DFT results

At the HSE06 level, K2Na2ZnAs2 (space group R-3m) shows a computed least direct gap of 1.52 eV. At the r2SCAN+rVV10 level, Al7Sb9 (space group F-43m) shows a net magnetic moment of 0.00 μB per atom. According to r2SCAN, PtPb (space group P63/mmc) has a density of 14.97 g/cm³, an energy above competing phases of -59 meV/atom, a cohesive energy of 4.56 eV/atom and a states at Fermi level of 0.47 per eV per atom. At the r2SCAN level, Mg2GaSbN4 (space group I-42m) (temperature: 300) shows a lattice thermal conductivity in its best direction at 300 K by the Boltzmann equation in r2SCAN of 78.73 W/(m K), a mean lattice thermal conductivity with one isotope of each element at 300 K by the Boltzmann equation in r2SCAN of 79.51 W/(m K), a share of the heat-carrying phonons' scattering that is by four-phonon collisions at 300 K by the Boltzmann equation in r2SCAN of 2.6 %, a free path beyond which half of the heat is carried at 300 K by the Boltzmann equation in r2SCAN of 239.7 nm, a lattice thermal conductivity along a at 300 K by the Boltzmann equation in r2SCAN of 78.73 W/(m K) and a lattice thermal conductivity along b at 300 K by the Boltzmann equation in r2SCAN of 78.73 W/(m K). According to r2SCAN, Bi1 Li8 Na4 Sn3 (space group Pm-3m, no. 221) has a volume of 20.6 Å³ per atom. At the HSE06 level, O6 Ta3 Y1 (space group P6_322, no. 182) shows a computed band gap of 2.33 eV. At the HSE06 level, As1 Ba1 Ca2 Cd5 Mg1 P5 (space group Cm, no. 8) shows a computed least direct gap of 1.54 eV and a computed band gap with spin-orbit coupling of 1.50 eV. According to r2SCAN, Ag1 Au1 Ni1 O4 (space group P2/m, no. 10) has a volume of 14.6 Å³ per atom. According to HSE06, Ga3 In1 O6 (space group Cm, no. 8) has a computed least direct gap of 3.76 eV, a computed band gap with spin-orbit coupling of 3.72 eV, a density of 6.11 g/cm³ and an energy above competing phases of 23 meV/atom. In the lab, In0.5Ga1.5O3 (alloy, monoclinic beta-Ga2O3 type (dominant), C2/m) shows a band gap of 4.55 eV (film). At the HSE06 with spin-orbit coupling level, YTcB2 (space group Pnma) shows a band gap by HSE06 with spin-orbit coupling of 0.00 eV and an inversion energy by HSE06 (negative if inverted) of -0.09 eV. At the HSE06 level, Al1 Gd2 O7 Sb1 (space group Imma, no. 74) shows a computed least direct gap of 4.55 eV and a computed band gap with spin-orbit coupling of 4.34 eV. According to HSE06, InF3 (space group Cmcm) has a computed least direct gap of 6.47 eV. In the lab, InF3 (R-3c) shows a band gap of 8.2 eV. At the r2SCAN level, Al1 Be4 Co1 (space group P-6m2, no. 187) shows a formation energy of -0.23 eV per atom. At the r2SCAN level, Nb8 O7 W6 (space group P4/mmm, no. 123) shows a formation energy of -1.42 eV per atom. According to HSEsol, Pb4CuSe4Br (space group P3m1) has a computed band gap of 0.96 eV. According to r2SCAN, Rb2K3TlCd2Ga2Se8 (space group P21) has a shear modulus of 9 GPa and a Young's modulus of 24 GPa. According to r2SCAN, NaGaTe2 (space group Cmc21) has a computed band gap of 0.82 eV. According to r2SCAN+rVV10, Cd2 Hg1 Mg4 Sb16 Zn1 (space group I222, no. 23) (temperature: 300) has a share of the heat-carrying phonons' scattering that is by four-phonon collisions at 300 K by the Boltzmann equation in r2SCAN of 20.9 % and a free path beyond which half of the heat is carried at 300 K by the Boltzmann equation in r2SCAN of 22.7 nm. According to r2SCAN+rVV10, Be2 Se3 Zn1 (space group P3m1, no. 156) has a shear modulus of 44 GPa and a Young's modulus of 110 GPa. At the HSE06 level, Ir1 Sc1 Se3 (space group Pnma, no. 62) shows a computed least direct gap of 1.19 eV. According to derived from AMSET without the carriers' screening of phonons (r2SCAN's bands fitted to HSE06's, with spin-orbit coupling), and from the phonons' Boltzmann equation (r2SCAN), half-Heusler ZrPdPb (temperature: 300) has a peak figure of merit with holes at 900 K for the lattice scaled from 300 K of 1.24. According to Boltzmann equation in r2SCAN+rVV10, with Se's mass set to 127.6, Se1 Te3 Zn4 (space group P-43m, no. 215) (temperature: 300, grain: 50, mass of: Se, mass: 127.6) has a mean lattice thermal conductivity at 300 K by the Boltzmann equation in r2SCAN, with one element's mass changed of 15.90 W/(m K), a lattice thermal conductivity in its best direction at 300 K by the Boltzmann equation in r2SCAN, with one element's mass changed of 15.90 W/(m K), a lattice thermal conductivity in its worst direction at 300 K by the Boltzmann equation in r2SCAN, with one element's mass changed of 15.90 W/(m K), a ratio of the best direction's lattice thermal conductivity to the worst's at 300 K by the Boltzmann equation in r2SCAN, with one element's mass changed of 1.00, a mean lattice thermal conductivity with one isotope of each element at 300 K by the Boltzmann equation in r2SCAN, with one element's mass changed of 16.46 W/(m K) and a mean width of the phonons, as a share of their frequency, at 300 K by the Boltzmann equation in r2SCAN, with one element's mass changed of 1.05 %. According to r2SCAN, Cu2 Te4 Ti1 Zn1 (space group I-4, no. 82) has a density of 5.67 g/cm³ and a cohesive energy of 3.27 eV/atom. According to r2SCAN, Al2 B2 Ge1 O12 Sr2 Ti1 (space group P-3, no. 147) has a bulk modulus of 120 GPa.